monoclinic Ge3HfO8 (space group C2/m)
functional: r2SCAN
calculated smallest valence-to-conduction band gap at the same k-point: 2.561 eV

rhombohedral IPbSbSr (space group R3m)
functional: GLLB-SC
conduction-band effective mass: 0.34 m_0

rock-salt BaSe (space group Fm-3m), at 2 GPa
functional: r2SCAN
atomic volume: 35.0 A^3/atom
lab value: BaSe (Fm-3m) at ambient pressure: volume = 35.94 Å³/atom (diffraction)

rhombohedral C2GeSi (space group R3m)
functional: LAK
formation energy from the elements: 0.06 eV per atom

monoclinic HfMo2O8Ti (space group P2/m), uniaxial [001] strain of +1%
functional: HSE06
calculated E_gap: 0.00 eV

trigonal AlGaN2 (space group P3m1)
functional: PBE0@PBE
calculated E_gap: 4.64 eV

tetragonal F3HK4 (space group P4/mmm)
functional: PBEsol
atomic volume: 19.3 A^3/atom

trigonal Al4SSe3 (space group P3m1), fixed Ga4Se3S cell
functional: HSE06
calculated smallest valence-to-conduction band gap at the same k-point: 2.587 eV

tetragonal NbP (space group I41md), +3% [001] uniaxial strain, lateral dimensions fixed
functional: optB88-vdW
wavenumber of the lowest-lying optical phonon at the Brillouin zone centre (negative if imaginary): 167.8 1/cm

Zn2STe (space group P63mc)
functional: PBEsol
remark: without LO-TO splitting
top zone-centre optical mode: 324 1/cm

trigonal GaGe2SbTe5 (space group P3m1), P3m1 configuration, 30% heteroatomic pairs
functional: PBE
remark: doubtful: it includes the strain energy of another functional's geometry
energy relative to the P3m1 ordering with 20% unlike pairs: 0.393 meV/atom

hexagonal HfMoN2 (space group P-6m2), [11-20]–[1-100] shear strain: +4.5%
functional: PBEsol
mean nearest-neighbour distance: 2.074 Å
min. Hf–1NN distance: 2.078 Å
first-shell Hf bond distance (max.): 2.191 Å